Calculated properties

HSE06 gives USb2 [P4/nmm] (+1.5% uniaxial strain along [110], other dimensions held) a density of states within about 0.4 eV of the Fermi energy of 0.326 states/eV per atom and a maximum atom-resolved spin moment of 2.033 Bohr magnetons. As measured, unstrained USb2 (P4/nmm) has an ordered moment of 1.88 μB (for U).
PBEsol predicts that Hf$_3$NbO$_8$ [Cmmm] (uniaxial [010] strain of +4.5%) has a density of states within about 0.4 eV of the Fermi energy of 0.393 states/eV per atom, an E(ε) − E(0) of 28.85 meV atom⁻¹ and a tension-positive uniaxial stress of 19.92 GPa.
AM05 gives WMo2Al8 [C2/m] a density of states within about 0.4 eV of the Fermi energy of 0.199 states/eV per atom.
PBEsol predicts that ZrPd$_6$Ga [Amm2] ((001) biaxial strain, ε = +1.5%) has a density of states within about 0.4 eV of the Fermi energy of 0.498 states/eV per atom, an E(ε) − E(0) of 6.343 meV atom⁻¹ and an average in-plane stress (tensile positive) of 4.433 GPa.
optB88-vdW predicts that TaMo$_3$Ru$_{10}$Co$_2$ [I4/mmm] (P = 10 GPa) has a density of states within about 0.4 eV of the Fermi energy of 0.967 states/eV per atom.
GFN1-xTB (tight binding) predicts that Zr$_5$S$_8$ [R$\bar{3}$m] (remark: doubtful: it relaxed to a cell whose proportions differ from the given one's by over 8%) has a density of states within about 0.4 eV of the Fermi energy of 2.390 states/eV per atom, a G$_{Hill}$ of 21.00 GPa, a Young's modulus (Voigt–Reuss–Hill average) of 54.37 GPa, a C$_{11}$ of 84.05 GPa, a C$_{12}$ of 32.39 GPa and a C$_{13}$ of 31.57 GPa.
r²SCAN gives Al$_8$SiCN$_4$S$_2$ [Amm2] a density of states within about 0.4 eV of the Fermi energy of 0.101 states/eV per atom.
GAM predicts that CdPbAs$_2$ [Ama2] has a density of states within about 0.4 eV of the Fermi energy of 0.273 states/eV per atom.
r²SCAN gives Ti$_3$V$_3$MoCo [R3] a density of states within about 0.4 eV of the Fermi energy of 1.085 states/eV per atom and a total energy with respect to the R$\bar{3}$-ordered phase of 18.58 meV atom⁻¹.
r2SCAN+rVV10 predicts that RhMnNi$_2$Se$_8$ [C2/m] (P = 2 GPa) (remark: not the ground state) has a density of states within about 0.4 eV of the Fermi energy of 0.356 states/eV per atom, a spin polarization near E$_F$ of 6.30 % and a maximum atom-resolved spin moment of 3.273 Bohr magnetons.
OFR2 gives Ti$_{15}$Cd$_6$Bi$_2$As [Fmmm] a density of states within about 0.4 eV of the Fermi energy of 0.997 states/eV per atom.
optB88-vdW predicts that Mg4Hf4Cu3AgZn4 [P-43m] (remark: doubtful) has a density of states within about 0.4 eV of the Fermi energy of 0.378 states/eV per atom.
PBEsol gives ordered HfTiCdAl$_{0.5}$Ga$_{0.5}$ [Pmm2] a density of states within about 0.4 eV of the Fermi energy of 0.802 states/eV per atom.
rVV10 gives ordered SnSe$_{0.25}$S$_{1.25}$Te$_{0.5}$ [P1] a density of states within about 0.4 eV of the Fermi energy of 0.247 states/eV per atom.
LDA predicts that VSn$_2$PtSe$_8$ [P3m1] has a density of states within about 0.4 eV of the Fermi energy of 0.389 states/eV per atom, a spin polarization near E$_F$ of 55.17 % and a maximum atom-resolved spin moment of 1.414 Bohr magnetons.
r2SCAN+SOC gives Ag$_2$CuAu$_9$ [C2/m] a density of states within about 0.4 eV of the Fermi energy of 0.269 states/eV per atom.
PBEsol gives Ca2MgTl4Al2 [P-1] a density of states within about 0.4 eV of the Fermi energy of 0.423 states/eV per atom.
r2SCAN+SOC predicts that AgSnBi [P$\bar{4}$3m] has a density of states within about 0.4 eV of the Fermi energy of 0.503 states/eV per atom.
PBEsol gives Ni$_2$Si$_3$ [P$\bar{4}$c2] a density of states within about 0.4 eV of the Fermi energy of 0.388 states/eV per atom.
r2SCAN+D3(BJ) gives HfTa$_2$Pt$_2$S$_{10}$ [C2/m] (P = 1.5 GPa) a density of states within about 0.4 eV of the Fermi energy of 0.286 states/eV per atom.
r²SCAN gives ordered La$_3$In$_{0.75}$Al$_{0.25}$ [P4/mmm] a density of states within about 0.4 eV of the Fermi energy of 1.167 states/eV per atom.
PBEsol gives La9Co2NiBi3 [P-3m1] (-1.2% uniaxial strain along [1-100]) (remark: doubtful: the cells may differ in a second way, such as a distortion that only some of them made, so their differences needn't come from the stated change) a density of states within about 0.4 eV of the Fermi energy of 0.969 states/eV per atom.
WC predicts that CoPd$_2$ [Cmcm] (uudd state) has a density of states within about 0.4 eV of the Fermi energy of 1.603 states/eV per atom, a maximum atom-resolved spin moment of 1.987 Bohr magnetons and a ΔE with respect to the parallel-spin start of 192.0 meV per Co atom.
HSE06 gives Fe$_5$Co$_6$Pb [Immm] a density of states within about 0.4 eV of the Fermi energy of 0.114 states/eV per atom, a spin polarization near E$_F$ of 83.04 % and a maximum atom-resolved spin moment of 3.325 Bohr magnetons.
r2SCAN+D3(BJ) gives TaNb$_2$MoS$_8$ [Pmm2] a density of states within about 0.4 eV of the Fermi energy of 0.533 states/eV per atom.
HSE06 gives Hf$_3$Co$_6$B$_3$Si$_2$Ge [Fmm2] ((001) biaxial strain, ε = -2.25%) a density of states within about 0.4 eV of the Fermi energy of 0.264 states/eV per atom, an E(ε) − E(0) of 16.29 meV atom⁻¹ and an average in-plane stress (tensile positive) of -10.16 GPa.
HISS gives Pt$_3$Ni$_2$Al [Cmmm] a density of states within about 0.4 eV of the Fermi energy of 0.281 states/eV per atom, a spin polarization near E$_F$ of -17.49 % and a maximum atom-resolved spin moment of 0.997 Bohr magnetons.
AM05 predicts that La$_3$FeAl$_2$O$_9$ [Cmmm] has a density of states within about 0.4 eV of the Fermi energy of 0.186 states/eV per atom, a spin polarization near E$_F$ of -38.17 % and a maximum atom-resolved spin moment of 3.403 Bohr magnetons.
PBEsol predicts that Pd$_6$CuAuIn$_2$ [P$\bar{1}$] ((001) biaxial strain, ε = +0.8%) has a density of states within about 0.4 eV of the Fermi energy of 0.439 states/eV per atom, an E(ε) − E(0) of 1.783 meV atom⁻¹ and an average in-plane stress (tensile positive) of 2.202 GPa.
r²SCAN gives ordered ScTe$_{0.5}$Se$_{0.5}$ [R3m] (ordered, space group R3m, 40% unlike pairs) a density of states within about 0.4 eV of the Fermi energy of 0.472 states/eV per atom.
PBEsol predicts that Nb7C2N5 [Immm] has a density of states within about 0.4 eV of the Fermi energy of 0.433 states/eV per atom.
PBEsol gives Pd$_5$Ag$_2$Cu$_2$Sn$_3$ [Imm2] (uniaxial [001] strain of -2.4%) a density of states within about 0.4 eV of the Fermi energy of 0.394 states/eV per atom, an E(ε) − E(0) of 1.169 meV atom⁻¹ and a tension-positive uniaxial stress of -0.965 GPa.